First-principles data

When MnNiSe₃ (space group R3̄) is calculated with optB88-vdW (remark: not the ground state; doubtful: it includes the strain energy of another functional's geometry), the energy relative to the composition-weighted average of Ni₂Se₃ and Mn₂Se₃ in their R3̄ forms is 30.29 meV atom⁻¹.
When PdCu₄Zn₅(1 1 0) (space group P4/mmm) (8.3 Å film) is calculated with r²SCAN+D3(BJ) (remark: doubtful), the near-Fermi-level density of states (DOS, window half-width ≈ 0.2 eV) is 0.408 states/eV per atom.
When ScHfP₂ (space group I4₁/amd) is calculated with r²SCAN+SOC, the near-Fermi-level density of states (DOS, window half-width ≈ 0.4 eV) is 0.310 states/eV per atom.
When Cs₂RbCrF₆ (space group Fm3̄m) is calculated with HSE06, the atomic volume is 20 Å³ per atom.
We ran HISS on α-NaVO₃ (space group C2/c) and found that its calculated minimum direct band gap is 5.807 eV. Measurements on it find a band gap of 3.1 eV (powder, 295 K, diffuse reflectance).
We ran HSE06 on a neutral Al-on-Mg antisite in MgAl2Se4 (space group P-42m) (28-atom cell) and found that its calculated largest energy gap near the Fermi level is 2.800 eV and its calculated electronic gap between occupied and empty levels is 0.000 eV.
When Au₂SnSb (space group R3m) is calculated with vdW-DF-cx (remark: doubtful: it includes the strain energy of another functional's geometry), the formation energy from the elements is 0.1 eV/atom.
We ran r2SCAN on a neutral vacancy on the strontium sublattice (VSr) in Ba₅Sr₄ (space group I4/mmm) (27-atom cell, Ba-rich) and found that its E_f is 1.0 eV.
When Mg₄La₂PtPd (space group Amm2) is calculated with r2SCAN, the lattice parameter a is 8.340 angstrom, the b-axis lattice constant is 4.319 angstrom and the cell length c is 10.48 angstrom.
We ran r2SCAN on Ti₂PdZn(1 0 0) (space group I4/mmm) (3.8 Å film) (remark: doubtful: the average over energy may be far from the value at the Fermi level itself, and can even change the other way) and found that its near-Fermi-level density of states (DOS, window half-width ≈ 0.2 eV) is 1.063 states/eV per atom.
We ran PET-MAD-S 1.6 (machine-learned potential) on IrIn(0 1 0) (space group C2/m) (6.7 Å film) and found that its surface energy γ is 1.3 J m⁻².
When BaMgCuSe₃ (space group Cmcm) is calculated with HSE06, the near-Fermi-level density of states (DOS, window half-width ≈ 0.4 eV) is 0.491 states/eV per atom.
We ran LDA on a neutral O interstitial in MgZn6O7 (space group Imm2) (28-atom cell) and found that its calculated largest energy gap near the Fermi level is 1.102 eV and its calculated electronic gap between occupied and empty levels is 1.102 eV.
We ran r2SCAN on AuInSn (space group F4̄3m) (remark: doubtful) and found that its near-Fermi-level density of states (DOS, window half-width ≈ 0.4 eV) is 0.299 states/eV per atom.
When VSnS₄(1 1 0) (space group Imma) (9.8 Å film) is calculated with r2SCAN, the surface energy γ is 0.2 J m⁻².
When NbIr₂Cu (space group I4/mmm) is calculated with PET-OMat-S (machine-learned potential), the isotropic shear modulus μ (Hill approximation) is 98.57 GPa, the modulus of elasticity (Hill average) is 260.9 GPa, the elastic constant C11 is 330.6 GPa, the elastic constant C12 is 180.3 GPa, the elastic constant C13 is 214.1 GPa and the elastic constant C33 is 339.8 GPa.
When platinum incorporated on the gold sublattice (PtAu) in NiAu₂ (space group I4/mmm) (1 in 18) is calculated with r2SCAN, the ΔE_sub is -0.2 eV.
We ran BLYP+U on the (010) surface of CrAs2 (space group Cmc21) (22.7 Å film) and found that its work function φ is 4.9 eV.
We ran RS-DDH on cobalt incorporated on the ruthenium sublattice (CoRu) in RuTlF₆ (space group R3̄) (1 in 4) (remark: doubtful) and found that its calculated largest energy gap near the Fermi level is 2.041 eV.
We ran PBEsol on Zr₅RhZn₄ (space group P4/mmm) and found that its near-Fermi-level density of states (DOS, window half-width ≈ 0.2 eV) is 0.515 states/eV per atom, its isotropic shear modulus μ (Hill approximation) is 38.18 GPa, its modulus of elasticity (Hill average) is 104.2 GPa, its elastic constant C11 is 160.1 GPa, its elastic constant C12 is 118.5 GPa and its elastic constant C13 is 110.1 GPa.
When an ultrathin sheet of Sn₂Te₃ (space group R3̄m) (2 layers) is calculated with MS1, the work function φ is 4.8 eV.
We ran r²SCAN+D3(BJ) on a neutral vacancy on the oxygen sublattice (VO) (site 4 of 5) in Y₆TaNbO₁₄ (space group C2/m) (44-atom cell, from the pure elements) and found that its E_f is 7.2 eV.
We ran optB88-vdW on BaSr₃Cu₄O₆ (space group P1) (remark: doubtful: it includes the strain energy of another functional's geometry) and found that its formation energy from the elements is -2.0 eV/atom.
When the (100) surface of Ca4Sb2N (space group I4/mmm) (7.1 Å film) is calculated with r2SCAN, the near-Fermi-level density of states (DOS, window half-width ≈ 0.2 eV) is 0.681 states/eV per atom.